EAM (force field) gives B2 MgAg (-0.75% (111) biaxial strain) a lowest optical-branch frequency at the BZ center (negative for an imaginary mode) of 232.8 cm-1. r2SCAN+D3(BJ) predicts that orthorhombic tridymite (silicon(IV) oxide) in C222_1 (uniaxial strain ε = +4.5% along [010]) has a lowest optical-branch frequency at the BZ center (negative for an imaginary mode) of 57.84 cm-1, a mean clamped-ion dielectric constant of 2.162 and a long-wavelength refractive index n∞ averaged over polarisation directions of 1.470. Experiment gives unstrained SiO2 (quartz, P3121) a refractive index of 1.55 (average index). Experiment gives unstrained SiO2 (α-quartz, P3121) an electronic permittivity of 2.4. SevenNet-l3i5 (machine-learned potential) predicts that In3AlO6 in R32 has an atomic volume of 12 Å³ per atom. Stillinger-Weber (force field) gives Zn2SeS in P6_3mc (P3m1-type order, 50% pairs of dissimilar atoms) an E − E(P3m1 order, 25% unlike pairs) of 2.226 meV/atom. DFT-PBEsol gives GeSi7 in P-43m (-2.25% equibiaxial strain in (001), other strain components zero) an E_strained − E_unstrained of 14.26 meV/atom and an average in-plane stress (σxx + σyy)/2 (tensile > 0) of -5.255 GPa. DFT-PBE predicts that InGa3N4 in P-6m2 has a calculated band gap of 0.7 eV. Experiment gives InGa3N4 (alloy, P63mc) a band gap of 2.55 eV (film, 105 nm, 295 K, optical transmission). PET-OMat-S (machine-learned potential) predicts that HgZn3Se2Te2 in Pmm2 (+1% (001) biaxial strain) has an atomic volume of 28 Å³ per atom. DFT-PBEsol predicts that In2Sc3N5 in C2/m has a ΔHf of -1.1 eV per atom. DFT-PBEsol gives Mo2NiAl in Fm-3m (at 6 GPa) a unit-cell edge length a of 6.003 angstrom, a theoretical density of 8.523 g/cm3, a mean distance to the closest neighbouring atom of 2.599 angstrom and a ⟨d⟩ from the Mo site to its 8 NNs of 2.599 angstrom. DFT-PBE predicts that w-boron nitride (-2.25% (0001) biaxial strain) has a lowest optical-branch frequency at the BZ center (negative for an imaginary mode) of 475.7 cm-1. DFT (r2SCAN) gives full-Heusler Co2ZrGa a bulk modulus K of 172 GPa. DFT-PBEsol predicts that chromium(III) tantalate in I4_1md (+2.4% equibiaxial strain in (110), other strain components zero) (remark: doubtful) has an average electron effective mass of 1.74 m_0. DFT-PBE gives hcp hafnium metal in P6_3/mmc an atomic volume of 22 Å³ per atom. Experiment gives it a volume of 22.35 Å³/atom (diffraction). DFT (LDA) gives Sr2HfZrO6 in P4/mmm a ΔHf of -3.7 eV per atom. MACE-MPA-0 (machine-learned potential) predicts that tetragonal germanium(IV) oxide (uniaxial strain ε = +2% along [100]) has an E_strained − E_unstrained of 2.232 meV/atom and a tension-positive uniaxial stress of 3.636 GPa. HSEsol predicts that ScNbN2O in Cmmm (+2% uniaxial strain along [010], other dimensions held) has a calculated band gap of 2.2 eV. PBEsol+D3(BJ) predicts that trigonal elemental selenium in P3_221 (+1.6% equibiaxial strain in (10-10), other strain components zero) has a lowest optical-branch frequency at the BZ center (negative for an imaginary mode) of 122.5 cm-1. PET-OMAD-S (machine-learned potential) predicts that Sc3InAl2N6 in P3m1 has an atomic volume of 10 Å³ per atom. DFT-PBEsol gives RbScNb2O6 in I-42m a theoretical density of 5.614 g/cm3, a mean distance to the closest neighbouring atom of 2.113 angstrom, a unit-cell edge length a of 5.523 angstrom, a cell parameter along the c axis of 7.994 angstrom and a ⟨d⟩ from the Nb site to its 6 NNs of 2.036 angstrom. DFT-PBE gives Co3Ni5B4 in Amm2 an atomic volume of 9 Å³ per atom. DFT-PBEsol predicts that B2 RuTi in Pm-3m has a theoretical density of 8.769 g/cm3, a mean distance to the closest neighbouring atom of 2.636 angstrom, a unit-cell edge length a of 3.044 angstrom and a ⟨d⟩ from the Ti site to its 8 NNs of 2.636 angstrom. In the lab, RuTi (Pm-3m) shows a = 3.06 Å (CsCl type). SevenNet-l3i5 (machine-learned potential) predicts that InAlPSb in P3m1 (-0.8% (10-10) biaxial strain) has an E_strained − E_unstrained of 0.936 meV/atom and an average in-plane stress (σxx + σyy)/2 (tensile > 0) of -0.676 GPa. DFT-PBEsol gives titanium orthosilicate in F-43m a bulk modulus K of 116 GPa. PW91 gives Ca2SnTiO6 in Amm2 (remark: doubtful: it includes the strain energy of another functional's geometry) a ΔHf of -2.6 eV per atom.